{"formula": "SiO2", "sg": "P-421m, no. 113", "xc": "DFT-r2SCAN", "volume [Å³/atom]": 20, "lab value": "SiO2 (P3121): volume = 12.58 Å³/atom (diffraction)"}
{"formula": "BaCaFeN2", "sg": "C2/m", "xc": "DFT-r2SCAN", "volume [Å³/atom]": 20}